{"formula": "BN₂Sc", "sg": "P3m1", "xc": "r2SCAN+rVV10", "atomic volume [Å³ per atom]": 10.4}
{"formula": "BeZnSeTe", "sg": "Pmm2", "case": "+2.4% biaxial strain in the (100) plane", "xc": "HSE06@PBE", "calculated smallest valence-to-conduction band gap at the same k-point [eV]": 1.923}
{"formula": "MoSeTe", "sg": "P-6m2", "case": "(0001) plane strained biaxially by -3%, remaining dimensions unchanged", "xc": "B3LYP", "calculated bandgap [eV]": 1.18}
{"formula": "CHf₄N₂", "sg": "I-4m2", "case": "-2.25% [110] uniaxial strain", "xc": "WC", "near-Fermi-level density of states (DOS, window half-width ≈ 0.2 eV) [states/eV per atom]": 0.545}
{"formula": "In2AlBN4", "sg": "P3m1", "case": "at 8 GPa", "xc": "HSE06@PBE", "calculated smallest valence-to-conduction band gap at the same k-point [eV]": 1.908}
{"formula": "In3GaSbP3", "sg": "R3m", "case": "-1.5% biaxial strain in the (0001) plane, other dimensions held", "xc": "PET-OMAD-S (machine-learned potential)", "remark": "without LO-TO splitting", "maximum zone-center phonon frequency (no LO-TO splitting) [cm-1]": 319}
{"formula": "CdTiV", "sg": "I4mm", "xc": "GGA-PBEsol", "calculated bandgap [eV]": 0.00}
{"formula": "GeMn₂O₆Zr", "sg": "R3", "xc": "GGA-PBEsol", "atomic volume [Å³ per atom]": 10.9}
{"formula": "CGePbSi", "sg": "P3m1", "case": "-1.2% (0001) biaxial strain", "xc": "PET-OMAD-S (machine-learned potential)", "strain energy [meV atom⁻¹]": 3.141, "⟨σ_∥⟩ (tension positive) [GPa]": -2.208}
{"formula": "MoNbS₄", "sg": "P-6m2", "xc": "GFN1-xTB (tight binding)", "atomic volume [Å³ per atom]": 17.0}
{"formula": "HfO₈Sn₃", "sg": "Cmmm", "case": "-1.5% (001) biaxial strain", "xc": "SevenNet-0 (machine-learned potential)", "strain energy [meV atom⁻¹]": 4.915, "⟨σ_∥⟩ (tension positive) [GPa]": -4.240}
{"formula": "O₈Si₃Ti", "sg": "Cmmm", "xc": "GGA-PBE", "average electron effective mass [m_e]": 0.66}
{"formula": "PtS₄V", "sg": "P2/m", "xc": "r²SCAN", "near-Fermi-level density of states (DOS, window half-width ≈ 0.2 eV) [states/eV per atom]": 0.432, "spin polarization ratio near the Fermi energy [%]": 64.07, "highest spin magnetic moment among all atomic sites [μ_B]": 1.212}
{"formula": "MnO₆Zn₅", "sg": "P3m1", "case": "-1.5% [11-20] uniaxial strain", "xc": "GGA-PBE", "average Poisson strain [%]": 0.535}
{"formula": "Sc2InN3", "sg": "C2/m", "case": "+1.6% biaxial strain in the (001) plane, other dimensions held", "xc": "PET-OMAD-S (machine-learned potential)", "strain energy [meV atom⁻¹]": 8.220, "⟨σ_∥⟩ (tension positive) [GPa]": 6.802}
{"formula": "GaInSe₂", "sg": "P6₃mc", "xc": "PBE0@PBE", "calculated smallest valence-to-conduction band gap at the same k-point [eV]": 1.765}
{"formula": "Pb6Ge5Sn", "sg": "P3m1", "xc": "LDA", "calculated bandgap [eV]": 0.00}
{"formula": "Co₃NiRu", "sg": "I4mm", "case": "at the lattice parameters of RuNiAl₃", "xc": "GGA-PBE", "direction-averaged resistivity scaling figure of merit (ρ_0λ) [10⁻¹⁶ Ω m²]": 10.66, "resistivity–mean free path product in the basal plane [10⁻¹⁶ Ω m²]": 10.54, "bulk resistivity × MFP, c direction [10⁻¹⁶ Ω m²]": 10.92}
{"formula": "Hf₂S₆Zr", "sg": "R-3", "case": "+1.5% (0001) biaxial strain", "xc": "LDA", "calculated bandgap [eV]": 0.70}
{"formula": "phenacite-type germanium(IV) nitride", "xc": "HSE", "calculated smallest valence-to-conduction band gap at the same k-point [eV]": 3.460}
{"formula": "HfTiSiGeTe8", "case": "sheet", "xc": "revPBE", "remark": "doubtful: it includes the strain energy of another functional's geometry", "formation energy from the elements [eV atom⁻¹]": -0.43}
{"formula": "HfO₈TiV₂", "sg": "C222", "xc": "GGA-PBEsol", "calculated bandgap [eV]": 0.00}
{"formula": "AsMnRu", "sg": "P-62m", "case": "-2% (0001) biaxial strain", "xc": "MACE-MPA-0 (machine-learned potential)", "atomic volume [Å³ per atom]": 14.7, "measured": "unstrained AsMnRu (P-62m): volume 14.76 Å³/atom (diffraction)"}
{"formula": "La₂LiNiSb₄", "sg": "P-4m2", "xc": "PET-OMat-S (machine-learned potential)", "softest optical mode frequency at q = 0 (negative if unstable) [cm-1]": 49.71}